DFT results

K5 P2 Rb1 in P3m1; PBEsol; elastic constant C33 33.08 GPa; elastic constant C44 5.42 GPa; Poisson's ratio (Hill average) 0.307; longitudinal speed of sound in a polycrystal 3.427 km/s; transverse speed of sound in a polycrystal 1.809 km/s; elastic Debye temperature 184.1 K
Hf1 Sb2 Sc1 Ti2 in I4mm; r²SCAN+SOC; volume 20.4 Å³ per atom
Mn₂AlB₂ MAB phase, +3% equibiaxial strain in (001); r2SCAN; calculated band gap 0.00 eV [experiment: unstrained Mn2AlB2 (Cmmm): band gap 0 eV (metallic, no gap)]
Ba1 O4 Y2 in Fd3̄m; PBEsol; calculated band gap 3.33 eV
TaWAl in Fmm2; PBEsol; elastic Debye temperature 359.3 K
Fe1 Rh2 Sc3 in P4/mmm; HSE03; calculated band gap 0.00 eV
KZnSb in P4/nmm; LDA (remark: without LO-TO splitting); highest zone-center phonon frequency 182 cm⁻¹
Cu3 S2 Ta1 Te2 in Cmm2; r2SCAN; calculated band gap 1.40 eV
Ge2 Ni1 in Pnnm; HSE06; bulk modulus 123 GPa
K1 P1 Sr1 in F4̄3m; LDA; formation energy -0.72 eV per atom
MgLu2Al7 in P-4m2; r2SCAN (remark: doubtful); density of states within about 0.2 eV of the Fermi level 0.342 states/eV per atom
Ti2VAlN2 in Imm2; r²SCAN+SOC (remark: doubtful: the average over energy may be far from the value at the Fermi level itself, and can even change the other way); density of states within about 0.2 eV of the Fermi level 0.596 states/eV per atom
Bi1 Ge1 Lu1 in Cmcm, keeping the YGeBi lattice; r2SCAN; density of states within about 0.2 eV of the Fermi level 0.333 states/eV per atom
Ni1 V5 in P2/m; r²SCAN+rVV10; volume 12.6 Å³ per atom
Mg1 Sr5 in P4/mmm; r2SCAN; resistivity at 300 K 29.2 μΩ cm
As1 Cl1 S1 in P3m1; rev-vdW-DF2; hole mass (harmonic mean over directions) 0.950 m_e; shear modulus (Hill average) 17.51 GPa; Young's modulus (Hill average) 44.18 GPa; elastic constant C11 89.51 GPa; elastic constant C12 29.41 GPa
In1 N6 Y5 in P2/m, +1.6% equibiaxial strain in (010); GW (G₀W₀@r²SCAN); calculated smallest direct gap 1.271 eV
Ca4 Mg1 S2 Te3 in Imm2; PBEsol+D3 (remark: doubtful: it includes the strain energy of another functional's geometry); formation energy -1.68 eV per atom
P3 Rb1 Zn4 in R3̄m; PBEsol (remark: without LO-TO splitting); highest zone-center phonon frequency 332 cm⁻¹
wolframite-type ScNbO₄ in P2/c; PBEsol; elastic Debye temperature 543.0 K
Al1 N2 Sc1 in R3̄m; r²SCAN-L; calculated band gap 0.73 eV
HfPt8 in I4/mmm; HISS; volume 15.4 Å³ per atom
Ge2 Pb3 Si4 Sn3 in Cm; r2SCAN; volume 28.8 Å³ per atom
Cd2 Hg1 S1 Se3 Zn1 in Pmm2, +2.4% equibiaxial strain in (001); SCAN+rVV10; calculated band gap 0.56 eV
F6 In1 Na1 Sn1 in P312, +0.5% equibiaxial strain in (0001); PBEsol; energy relative to the unstrained cell 0.125 meV/atom; mean in-plane stress, positive in tension 0.221 GPa
Al3 As1 B1 P3 in Pmm2; HSE06; calculated band gap 1.58 eV
Hf1 Mo1 S4 in Pm; LDA; density of states within about 0.2 eV of the Fermi level 0.543 states/eV per atom
1T-HfS₂, under an applied pressure of 4 GPa; HSE06+D3(BJ); calculated band gap 1.36 eV [experiment: HfS2 (P-3m1) at ambient pressure: band gap 2.0 eV (indirect)]
Al1 Cd1 Sc1 Se3 Te1 in P1; PBEsol; static dielectric constant 10.5
Au1 Ba2 Co1 N1 in P4/mmm, under an applied pressure of 3 GPa; HSE06; lowest optical phonon at the zone centre (negative if imaginary) 34.48 cm⁻¹
Co3 Ni1 Ru4 in Im3̄m; r2SCAN; lowest optical phonon at the zone centre (negative if imaginary) -111.2 cm⁻¹
SnZr2S3Se3 in P3m1; MACE-MPA-0+D3(BJ) (machine-learned potential) (remark: without LO-TO splitting); highest zone-center phonon frequency 317 cm⁻¹